| compound | space group | system | method | remark | result | experimental value |
|---|---|---|---|---|---|---|
| cadmium metastannate | C2/m | - | DFT-r2SCAN | doubtful | directional harmonic mean hole mass ⟨1/m<sub>h</sub>*⟩⁻¹ 1.533 mₑ | - |
| iridium diphosphide | P2<sub>1</sub>/c | - | DFT-PBEsol | - | mass density 9.333 g/cm³; average nearest-neighbor distance 2.256 Å; unit cell dimension a 5.739 Å; b 5.788 Å; c 5.851 Å; ∠(a, c) of the conventional cell 111.5 ° | density = 9.33 g/cm³ (arsenopyrite, 298 K), a = 5.74, b = 5.79, c = 5.85 Å (powder, on the paper's own axes) |
| barium tin titanium oxide Ba<sub>3</sub>SnTi<sub>2</sub>O<sub>9</sub> | P4/mmm | ε_[001] = +1.6%, uniaxial | DFT-PBE | - | unit cell dimension a 4.075 Å; c 12.42 Å; mass density 6.202 g/cm³; average nearest-neighbor distance 2.195 Å; minimum distance from Sn to its nearest neighbors 2.038 Å; d<sub>max</sub> from Sn to its first coordination shell 2.179 Å | - |
| sodium silver bismuth sulfide NaAg<sub>2</sub>BiS<sub>4</sub> | I-42m | - | DFT (LDA) | - | atomic volume 24.5 Å³ per atom | - |
| intermetallic SrMg<sub>2</sub>Bi<sub>2</sub> | P-3m1 | ε_[11-20] = +1.2%, uniaxial | PBE0@PBE | - | calculated minimum direct energy gap 1.675 eV | - |
| barium scandium niobium oxide Ba<sub>2</sub>ScNbO<sub>6</sub> | P4/mmm | - | DFT-r2SCAN | - | atomic volume 14.1 Å³ per atom | - |
| gallium aluminum nitride GaAlN<sub>2</sub> | Cm | Cm site ordering, fraction of unlike pairs = 56% | DFT-PBEsol | - | atomic volume 10.9 Å³ per atom | - |
| GaBNP | P-6m2 | - | mBJ | - | electron effective mass 0.34 mₑ | - |